DFT results

DFT-PBEsol run on CdInAlO4 (R3m), +1% uniaxial strain parallel to [11-20] finished: strain-induced change in total energy = 0.451 meV atom⁻¹, uniaxial tensile stress (negative in compression) = 1.290 GPa
DFT-PBE run on BaMnSb2 (I4/mmm), ε = +1.5% along [110], all other strain components zero finished: maximum spin magnetic moment on a single atom = 3.792 μ_B, strain-induced change in total energy = 1.667 meV atom⁻¹, uniaxial tensile stress (negative in compression) = 1.133 GPa [observed: BaMnSb2 (I4/mmm): ordered moment 3.95 μB (for Mn, at 4 K, by neutron diffraction, on a single crystal)]
DFT-PBEsol run on In4GaP4As (Cm), +1% biaxial strain in the (001) plane finished: average electron effective mass = 0.04 m_e
DFT-r2SCAN run on PtPd3Ge2Si2 (Pm), P = 4 GPa finished: average DOS within approximately ±0.2 eV of the Fermi level = 0.226 states/eV per atom
PBE+D3(BJ) run on AuCu (Pm-3m) (remark: doubtful: it includes the strain energy of another functional's geometry) finished: energy per atom referenced to the P-6m2 structure = -85.27 meV atom⁻¹
PET-MAD-S 1.6 (machine-learned potential) run on BiGa2N3 (Cm) finished: atomic volume = 13.7 A^3/atom
DFT-PBEsol run on HfTi3O8 (Cmmm), -0.5% equibiaxial strain in (001) finished: strain-induced change in total energy = 0.765 meV atom⁻¹, mean in-plane stress σ∥ (positive = tensile) = -1.893 GPa
DFT (LDA) run on Cd2SSe (Pmn2_1), applied [100]–[010] shear of +3.6% finished: calculated Eg = 0.60 eV
DFT (LDA) run on Ag6TeSe5 (P3m1), +0.75% uniaxial strain along [0001] finished: average DOS within approximately ±0.4 eV of the Fermi level = 0.338 states/eV per atom
DFT-PBE run on NaNbO3 (Pm-3m) finished: calculated minimum vertical band gap = 2.433 eV [observed: NaNbO3 (Pbcm): smallest direct gap 4.45 eV (295 K, spectroscopic ellipsometry)]
DFT-PBEsol run on ThGeSe (I4/mmm), on the lattice of ThGeTe finished: lowest zone-centre optic mode frequency (negative when imaginary) = -58.95 cm-1
DFT-PBE run on GdFePt (Imma) finished: atomic volume = 17.9 A^3/atom
DFT-PBE run on GeSi7 (Pm) finished: mass density = 2.688 g cm⁻³, average nearest-neighbor distance ⟨dNN⟩ = 2.372 angstrom, unit-cell parameter a = 7.777 angstrom, b lattice parameter = 3.889 angstrom, lattice constant c = 11.66 angstrom, interaxial angle β in the conventional cell = 109.5 degrees
DFT-PBEsol run on Li3FeN2 (Ibam), P = 4 GPa finished: average DOS within approximately ±0.4 eV of the Fermi level = 0.397 states/eV per atom, spin polarisation of the electronic states near the Fermi level = -22.08 %, maximum spin magnetic moment on a single atom = 0.393 μ_B
PBE+D3(BJ) run on Ga4PBi2Sb (I-42m) finished: E_f = -0.06 eV atom⁻¹
DFT-PBE run on ZrTiSi2 (Cmmm), using the NbTiSi2 cell parameters finished: average nearest-neighbor distance ⟨dNN⟩ = 2.559 angstrom, avg. NN distance at the Zr site (12 neighbors) = 2.867 angstrom
AM05 run on Co6HfZr2Si6 (C2/m), -0.8% equibiaxial strain in (001) finished: average DOS within approximately ±0.4 eV of the Fermi level = 0.571 states/eV per atom
PBE+D3(BJ) run on Al2O3 (R-3), -1% uniaxial strain along [0001] finished: strain-induced change in total energy = 0.903 meV atom⁻¹, uniaxial tensile stress (negative in compression) = -3.291 GPa
DFT-PBE run on ZnTiCO (R3m) (remark: without LO-TO splitting) finished: highest phonon wavenumber at q = 0 (without LO–TO splitting) = 706 cm-1
HSE06@PBE run on Ga2TeSe (P-6m2), P-6m2 order with 30% unlike pairs finished: calculated Eg = 0.75 eV [observed: GaTe0.5Se0.5 (alloy, monoclinic, C2/m): band gap 1.8 eV (nanostructure, photoluminescence)]
DFT-PBEsol run on ferberite (FeWO4) (P2/c), +1% uniaxial strain along [001] finished: atomic volume = 10.8 A^3/atom [observed: unstrained FeWO4 (P2/c): volume 11.26 Å³/atom (diffraction)]
DFT-PBEsol run on CdZnSe2 (P3m1) finished: calculated minimum vertical band gap = 0.614 eV [observed: CdZnSe2 (alloy, F-43m): band gap 2.1 eV (experimental value quoted from Adachi's 2009 compilation)]
PBE+D3(BJ) run on trigonal Se, +2.4% equibiaxial strain in (11-20) finished: (11-20) out-of-plane strain = -2.212 %
DFT-PBEsol run on tetragonal perovskite BaTiO3, +1% uniaxial strain parallel to [001] finished: lowest zone-centre optic mode frequency (negative when imaginary) = -89.59 cm-1
r²SCAN+D3(BJ) run on MoSeTe (P-6m2) finished: lowest zone-centre optic mode frequency (negative when imaginary) = 25.29 cm-1
PBE+U run on CuVGe2O6 (C2/c) finished: maximum spin magnetic moment on a single atom = 2.020 μ_B
GFN1-xTB (tight binding) run on h-BN, P = 2 GPa finished: lowest zone-centre optic mode frequency (negative when imaginary) = 35.43 cm-1
DFT-PBEsol run on CuAu-ordered Ga2AsP finished: θD from elastic constants = 377.6 K
DFT-PBEsol run on wurtzite CdS (P6_3mc) (remark: doubtful) finished: total (electronic + ionic) dielectric constant = 9.6 [observed: static permittivity 8.9 (300 K)]
DFT-PBEsol run on Li2TaNbO6 (R-3), +1.2% equibiaxial strain in (0001) finished: (0001) out-of-plane strain = -0.854 %
DFT-PBE run on Sn2S3Se (P3m1), at 1.5 GPa finished: calculated Eg = 0.00 eV
SCAN run on TiMoRe2 (Fm-3m) finished: calculated Eg = 0.00 eV